DFT results

With MACE-MPA-0 (machine-learned potential), we obtain for YGaAl2O6 (space group #146) a bulk elastic modulus of 173 GPa.
Calculations on PbGeCSi (space group R3m) with DFT-PBEsol yield a density of states within about 0.2 eV of the Fermi energy of 0.098 states/eV per atom.
With mBJ, we obtain for Al4Sb2AsBi (space group #121) a conduction-band effective mass of 0.11 m₀.
With DFT-PBEsol, we obtain for CoNi2Cl5Br (space group #8) a highest spin moment of any atom of 2.426 μB.
With SCAN, we obtain for Li2NbO2 (space group #164) a density of states within about 0.4 eV of the Fermi energy of 0.184 states/eV per atom.
With DFT-PBEsol, we obtain for the (11-20) surface of WTi3C4 (space group R-3m) (7.7 Å film) a workfunction of 3.81 eV.
Calculations on the (110) cubic mercuric telluride surface (space group #216) (6.9 Å film) with DFT-PBEsol yield an ionization potential of 4.89 eV. Measurements on HgTe (F-43m) find an ionisation energy of 5.5 eV (photoelectric threshold).
Calculations on the (0001) surface of corundum-type In2O3 (space group R-3c) (9.8 Å film) with revPBE yield a calculated VBM–CBM gap of 1.35 eV. Experimentally, bulk In2O3 (corundum type, R-3c) has a band gap of 3.0 eV (approximate).
Calculations on the (010) FeNiB surface (space group #46) (7.5 Å film) with DFT-PBEsol yield a workfunction of 4.05 eV.
Calculations on Na2ZnSnO4 (space group #12) with DFT-PBEsol yield a cell volume per atom of 11.4 Å3/atom.
Calculations on the (001) surface of CrB-type CaSi (space group Cmcm) (7.7 Å film) with DFT-PBEsol yield a ⟨d_NN⟩ of 2.722 Å, a height difference between the highest and lowest nuclei in the film of 6.195 Å and a shortest interatomic distance d_min of 2.358 Å.
With DFT-r2SCAN, we obtain for In3GaP4 (space group #8) a cell volume per atom of 24.3 Å3/atom.
Calculations on In3GaN4 (space group #215) with PW91 (remark: doubtful: it includes the strain energy of another functional's geometry) yield a GaN–InN mixing energy (F-43m endmembers as reference) of 31.12 meV atom⁻¹.
Calculations on HfZrS4 (space group #11) with DFT-PBEsol yield a shortest interatomic distance d_min of 2.514 Å.
With optB88-vdW, we obtain for MoReS3Te (space group P3m1) a density of states within about 0.4 eV of the Fermi energy of 0.317 states/eV per atom.
Calculations on the (001) fcc metallic rhodium surface (15.2 Å film) with DFT-PBE yield a workfunction of 5.09 eV. Experiment gives Rh (Fm-3m) a work function of 4.98 eV (thermionic emission).
With DFT-PBEsol, we obtain for sulfur-site arsenic (As_{S}) (next to 1 Hg and 3 Mg) in MgHgS2 (space group #160) (1 in 14) (remark: doubtful: it includes the strain energy of another functional's geometry) a substitutional energy of 2.90 eV.
With DFT-PBEsol, we obtain for a neutral In vacancy in InGaO3 (space group R32) (40-atom cell) a total spin moment m_s of the cell of 2.999 μB and a highest spin moment of any atom of 0.394 μB.
With DFT-PBE, we obtain for the (001) surface of W2Mo (space group Fmmm) (13.4 Å film) (remark: doubtful: it includes the strain energy of another functional's geometry) a surface energy σ of 3.15 J/m2.
Calculations on Sc2Ni2Sn (space group #127) with DFT-PBE yield a cell volume per atom of 17.2 Å3/atom. In experiments on it, the volume is 17.00 Å³/atom (diffraction).
With DFT-PBE, we obtain for Al2NP (space group #26) an E_form of -0.83 eV per atom.
With PET-OMat-S (machine-learned potential), we obtain for HfMn3Fe3Si6 (space group #3) (remark: not the ground state) an E_form of -0.50 eV per atom.
Calculations on the (110) surface of GaSb (space group P4/mmm) (11.6 Å film) with PET-MAD-S 1.6 (machine-learned potential) yield a surface energy σ of 0.42 J/m2.
With DFT-PBE, we obtain for Hf3ZrN4 (space group #221) an E_form of -1.74 eV per atom.
With DFT-PBE, we obtain for PdPtSe2S2 (space group #2) a calculated VBM–CBM gap of 0.44 eV.
With DFT-PBEsol, we obtain for the (110) chalcopyrite copper gallium selenide surface (7.9 Å film) a surface energy σ of 0.43 J/m2.
With DFT (LDA), we obtain for sulfur-site arsenic (As_{S}) (site 3 of 3) in Mo4S3Se5 (space group #156) (1 in 9) (remark: doubtful: it includes the strain energy of another functional's geometry) a substitutional energy of 1.83 eV.
Calculations on the (010) Al3P2As surface (space group #44) (11.8 Å film) with HSE06@PBE yield an electron affinity of 4.16 eV.
Calculations on the (100) IrNiGe2 surface (space group #31) (5.4 Å film) with DFT-PBE yield a workfunction of 4.65 eV.
With DFT-PBE, we obtain for Pt substituting for Ni (6-fold site) in HfNi5 (space group F-43m) (1 in 20) a total spin moment m_s of the cell of 1.759 μB and a highest spin moment of any atom of 0.210 μB.
Calculations on In2AlGaSe2Te2 (space group Pm) with PBE+D3(BJ) yield a unit-cell parameter a of 6.998 Å, a unit cell dimension b of 4.030 Å, a lattice parameter c of 8.680 Å, a mass density of 5.206 g/cm³, a ⟨d_NN⟩ of 2.584 Å and a β (conventional cell) of 105.5 degrees.
With DFT (LDA), we obtain for tellurium-site chlorine (Cl_{Te}) in PdTe2 (palladium ditelluride) (space group #205) (1 in 16) (remark: doubtful: it includes the strain energy of another functional's geometry) a substitutional energy of 0.00 eV.